Computed values

MACE-MPA-0 (machine-learned potential) gives tetragonal Fe1 Pd6 Pt1 (space group P4/mmm, #123) (remark: without LO-TO splitting) a top optical phonon of 210 cm⁻¹.
DFT-PBE gives cubic As3 In4 Sb1 (space group P-43m, #215) (remark: doubtful; without LO-TO splitting) a top optical phonon of 190 cm⁻¹.
DFT-PBE predicts that tetragonal Hf1 O4 Zr1 (space group P-4m2, #115) (-1% biaxial strain in the (001) plane) (remark: without LO-TO splitting) has a top optical phonon of 662 cm⁻¹.
DFT (LDA) predicts that rhombohedral K1 O2 Sc1 (space group R-3m, #166) (+1.5% uniaxial strain along [1-100]) (remark: without LO-TO splitting) has a top optical phonon of 535 cm⁻¹.
Experiment gives CuInS2 (I-42d) a highest zone-centre phonon of 328 cm⁻¹ (infrared spectroscopy). SevenNet-l3i5 (machine-learned potential) gives hexagonal CuInS2 (copper indium sulfide) (space group P63/mmc, #194) (remark: without LO-TO splitting) a top optical phonon of 428 cm⁻¹.
SevenNet-l3i5 (machine-learned potential) predicts that FeAlN2O8 (space group C2) (remark: without LO-TO splitting) has a top optical phonon of 1035 cm⁻¹.
GFN1-xTB (tight binding) predicts that hexagonal close-packed iridium (at 15 GPa) (remark: without LO-TO splitting) has a top optical phonon of 135 cm⁻¹.
PET-OMat-S (machine-learned potential) predicts that Al9PtNi2 (space group P4/mmm) (remark: without LO-TO splitting) has a top optical phonon of 363 cm⁻¹.
DFT-PBEsol gives a 2D slab of Br4 Hg1 Zn1 (+1.2% biaxial strain in its plane) (remark: without LO-TO splitting) a top optical phonon of 178 cm⁻¹.
DFT-PBE predicts that rhombohedral B2 N1 P1 (space group R3m, #160) (+2% biaxial strain in the (0001) plane) (remark: without LO-TO splitting) has a top optical phonon of 962 cm⁻¹.
DFT-PBE gives tetragonal Cu1 H3 K1 (space group I4/mcm, #140) (+1.5% biaxial strain in the (001) plane) (remark: without LO-TO splitting) a top optical phonon of 1551 cm⁻¹.
In experiments on KBr (Fm-3m), the highest zone-centre phonon is 115 cm⁻¹ (film, far-infrared transmission). optB88-vdW predicts that B2 potassium bromide (on the lattice of TlBr) (remark: without LO-TO splitting) has a top optical phonon of 93 cm⁻¹.
DFT-PBEsol gives orthorhombic CaI2 (calcium iodide) (space group Pnnm, #58) (remark: without LO-TO splitting) a top optical phonon of 194 cm⁻¹.
SevenNet-l3i5 (machine-learned potential) predicts that tetragonal Ge1 Nb2 Si1 V2 (space group P4mm, #99) (remark: without LO-TO splitting) has a top optical phonon of 392 cm⁻¹.
PET-OMAD-S (machine-learned potential) predicts that TiN (space group Fm-3m) (on the lattice of InN) (remark: without LO-TO splitting) has a top optical phonon of 271 cm⁻¹.
DFT-PBEsol gives delta′-NbN (space group P63/mmc) (remark: without LO-TO splitting) a top optical phonon of 567 cm⁻¹.